{"compound": "hexagonal HfZrMoN3", "space_group": "P-6m2", "system": "niobium atom occupying a zirconium lattice site (site 1 of 2), 1 out of 8", "method": "r2SCAN meta-GGA", "lattice constant a [Å]": 3.036, "c-axis length [Å]": 16.71, "mean distance between the dopant and its 6 nearest neighbours [Å]": 2.231, "volume change per atom [%]": -0.529}
{"compound": "cubic ordered Hf0.5Zr0.5Fe2", "space_group": "F-43m", "system": "ruthenium atom occupying an iron lattice site, 1 out of 16", "method": "DFT (PBEsol)", "lattice constant a [Å]": 6.947, "mean distance between the dopant and its 6 nearest neighbours [Å]": 2.506, "volume change per atom [%]": 1.147}
{"compound": "monoclinic NiAu5", "space_group": "C2/m", "method": "r2SCAN meta-GGA", "lattice constant a [Å]": 9.665, "lattice constant b [Å]": 2.954, "c-axis length [Å]": 7.467, "density [g/cm³]": 17.61, "mean nearest-neighbour (NN) spacing [Å]": 2.701, "lattice parameter β (conventional cell) [deg]": 112.6}
{"compound": "monoclinic Ba2CaGeTe4", "space_group": "P2/m", "method": "HSE06 hybrid DFT", "lattice constant a [Å]": 8.133, "lattice constant b [Å]": 4.668, "c-axis length [Å]": 8.101, "density [g/cm³]": 5.137, "mean nearest-neighbour (NN) spacing [Å]": 3.224, "average nearest-neighbor distance around Ge (CN = 6) [Å]": 3.134}
{"compound": "rhombohedral Ca2RuAgO6", "space_group": "R3", "system": "potassium atom occupying a calcium lattice site (site 1 of 2), 1 out of 14", "method": "r2SCAN meta-GGA", "lattice constant a [Å]": 5.634, "c-axis length [Å]": 13.77, "mean distance between the dopant and its 6 nearest neighbours [Å]": 2.682, "volume change per atom [%]": 0.576}
{"compound": "cubic V2W", "space_group": "Fd-3m", "method": "r2SCAN meta-GGA", "lattice constant a [Å]": 6.960}
{"compound": "orthorhombic Fe2CoNi3", "space_group": "Cmmm", "method": "r2SCAN meta-GGA", "lattice constant a [Å]": 3.501, "lattice constant b [Å]": 10.62, "c-axis length [Å]": 3.553, "density [g/cm³]": 8.714, "mean nearest-neighbour (NN) spacing [Å]": 2.466, "minimum distance between any two atoms [Å]": 2.451}
{"compound": "tetragonal TaNb2Mn3", "space_group": "P4/mmm", "method": "r2SCAN meta-GGA", "lattice constant a [Å]": 3.049, "c-axis length [Å]": 9.152}
{"compound": "triclinic Cs2Al2As2O9", "space_group": "P-1", "system": "germanium atom occupying an arsenic lattice site, 1 out of 4", "method": "HSE06 hybrid DFT", "lattice constant a [Å]": 5.134, "lattice constant b [Å]": 7.317, "c-axis length [Å]": 8.258, "mean distance between the dopant and its 4 nearest neighbours [Å]": 1.748, "volume change per atom [%]": 0.673}
{"compound": "rhombohedral LaScBi2O6", "space_group": "R3", "system": "phosphorus atom occupying an oxygen lattice site (site 2 of 2), 1 out of 24", "method": "HSE06 hybrid DFT", "lattice constant a [Å]": 6.143, "c-axis length [Å]": 15.52, "mean distance between the dopant and its 4 nearest neighbours [Å]": 2.721, "volume change per atom [%]": 4.846}
{"compound": "tetragonal YCo4Sn6", "space_group": "I-42m", "method": "r2SCAN meta-GGA", "lattice constant a [Å]": 6.663, "c-axis length [Å]": 9.311, "density [g/cm³]": 8.332, "mean nearest-neighbour (NN) spacing [Å]": 2.564, "minimum distance between any two atoms [Å]": 2.496}
{"compound": "trigonal Hf3STe5", "space_group": "P3m1", "system": "selenium atom occupying a tellurium lattice site (site 5 of 5), 1 out of 20", "method": "r2SCAN+D3(BJ)", "lattice constant a [Å]": 3.898, "c-axis length [Å]": 19.90, "mean distance between the dopant and its 3 nearest neighbours [Å]": 2.700, "volume change per atom [%]": -0.676}
{"compound": "monoclinic ZrSi2C3", "space_group": "Cm", "method": "HSE06 hybrid DFT", "lattice constant a [Å]": 3.205, "lattice constant b [Å]": 9.909, "c-axis length [Å]": 4.553, "density [g/cm³]": 4.213, "mean nearest-neighbour (NN) spacing [Å]": 1.926, "average nearest-neighbor distance around Zr (CN = 4) [Å]": 2.181}
{"compound": "monoclinic Hf4Zr3N8", "space_group": "C2/m", "method": "r2SCAN meta-GGA", "lattice constant a [Å]": 9.058, "lattice constant b [Å]": 9.059, "c-axis length [Å]": 6.398}
{"compound": "orthorhombic SrPdTe", "space_group": "Fdd2", "method": "HSE06 hybrid DFT", "lattice constant a [Å]": 4.485, "c-axis length [Å]": 16.25, "density [g/cm³]": 6.540, "mean nearest-neighbour (NN) spacing [Å]": 2.905, "average nearest-neighbor distance around Sr (CN = 12) [Å]": 3.471}
{"compound": "orthorhombic Hf2SnGeO8", "space_group": "Pmmm", "method": "HSE06 hybrid DFT", "lattice constant a [Å]": 3.128, "lattice constant b [Å]": 6.627, "c-axis length [Å]": 6.748}
{"compound": "tetragonal LiNbWO6", "space_group": "P-42_1m", "method": "r2SCAN meta-GGA", "lattice constant a [Å]": 4.688, "c-axis length [Å]": 9.264, "lab value": "a = 4.682, c = 9.275 Å (diffraction)"}
{"compound": "tetragonal Eu2MgSi2O7", "space_group": "P-42_1m", "system": "yttrium atom occupying a europium lattice site, 1 out of 8", "method": "DFT (PBEsol)", "lattice constant a [Å]": 7.986, "c-axis length [Å]": 5.046, "mean distance between the dopant and its 8 nearest neighbours [Å]": 2.452, "volume change per atom [%]": -1.003}
{"compound": "CoPt3", "space_group": "I4/mmm", "method": "DFT (PBEsol)", "lattice constant a [Å]": 3.823, "c-axis length [Å]": 7.700}
{"compound": "cubic Nb4SnSe8", "space_group": "F-43m", "method": "r2SCAN meta-GGA", "lattice constant a [Å]": 10.66, "density [g/cm³]": 6.160, "mean nearest-neighbour (NN) spacing [Å]": 2.560, "minimum distance between any two atoms [Å]": 2.538}
{"compound": "monoclinic CoCu2Al4", "space_group": "Cm", "method": "DFT (PBEsol)", "lattice constant a [Å]": 8.827, "lattice constant b [Å]": 2.740, "c-axis length [Å]": 7.658, "density [g/cm³]": 5.282, "mean nearest-neighbour (NN) spacing [Å]": 2.471, "lattice parameter β (conventional cell) [deg]": 93.89}
{"compound": "HfZr3C2", "space_group": "P-3m1", "method": "r2SCAN meta-GGA", "lattice constant a [Å]": 6.632, "c-axis length [Å]": 5.417}
{"compound": "Cu3Sn", "space_group": "P63/mmc", "system": "Nb substituting for Sn, 1 in 6", "method": "r2SCAN meta-GGA", "lattice constant a [Å]": 5.461, "c-axis length [Å]": 4.318, "mean distance between the dopant and its 12 nearest neighbours [Å]": 2.693, "volume change per atom [%]": -0.846}
{"compound": "monoclinic Sn3Ge8Si", "space_group": "Cm", "method": "r2SCAN meta-GGA", "lattice constant a [Å]": 15.45, "lattice constant b [Å]": 4.142, "c-axis length [Å]": 9.912}
{"compound": "tetragonal CrRh4CuGa2", "space_group": "P4/mmm", "system": "lead atom occupying a gallium lattice site (site 2 of 2), 1 out of 8", "method": "DFT (PBEsol)", "lattice constant a [Å]": 4.203, "c-axis length [Å]": 6.048, "mean distance between the dopant and its 8 nearest neighbours [Å]": 2.685, "volume change per atom [%]": 2.155}
{"compound": "YWB4", "space_group": "Pbam", "method": "r2SCAN meta-GGA", "lattice constant a [Å]": 6.032, "lattice constant b [Å]": 11.65, "c-axis length [Å]": 3.621, "density [g/cm³]": 8.249, "mean nearest-neighbour (NN) spacing [Å]": 2.029, "minimum distance between any two atoms [Å]": 1.758, "lab value": "a = 6.03, b = 11.651, c = 3.606 Å (single crystal, single-crystal X-ray diffraction, on the paper's own axes)"}
{"compound": "trigonal molybdenum hemicarbide", "space_group": "P-31m", "system": "boron atom occupying a carbon lattice site (site 1 of 2), 1 out of 9", "method": "r2SCAN meta-GGA", "lattice constant a [Å]": 5.234, "c-axis length [Å]": 4.747, "mean distance between the dopant and its 6 nearest neighbours [Å]": 2.137, "volume change per atom [%]": 0.592}
{"compound": "trigonal Sc3In2GaN6", "space_group": "P-3m1", "system": "carbon atom occupying a nitrogen lattice site (next to 3 Ga and 3 In), 1 out of 18", "method": "r2SCAN meta-GGA", "lattice constant a [Å]": 3.198, "c-axis length [Å]": 15.64, "mean distance between the dopant and its 6 nearest neighbours [Å]": 2.263, "volume change per atom [%]": 0.708}
{"compound": "hexagonal TaNiGa", "space_group": "P-62m", "method": "r2SCAN meta-GGA", "lattice constant a [Å]": 6.293, "c-axis length [Å]": 3.687, "density [g/cm³]": 12.19, "mean nearest-neighbour (NN) spacing [Å]": 2.465, "minimum distance between any two atoms [Å]": 2.387}
{"compound": "triclinic Y4CTe2", "space_group": "P-1", "system": "silicon atom occupying a carbon lattice site, 1 out of 5", "method": "r2SCAN meta-GGA", "lattice constant a [Å]": 3.970, "lattice constant b [Å]": 6.394, "c-axis length [Å]": 8.072, "mean distance between the dopant and its 6 nearest neighbours [Å]": 2.719, "volume change per atom [%]": 2.210}
{"compound": "orthorhombic LuPtAl", "space_group": "Pnma", "method": "r2SCAN meta-GGA", "lattice constant a [Å]": 6.729, "lattice constant b [Å]": 4.353, "c-axis length [Å]": 7.662}
{"compound": "CdTe", "space_group": "C2", "method": "DFT (PBEsol)", "lattice constant a [Å]": 7.835, "lattice constant b [Å]": 4.524, "c-axis length [Å]": 10.26, "density [g/cm³]": 6.574, "mean nearest-neighbour (NN) spacing [Å]": 2.833, "average nearest-neighbor distance around Te (CN = 4) [Å]": 2.836, "lab value": "CdTe (cubic, F-43m): density = 5.85 g/cm³"}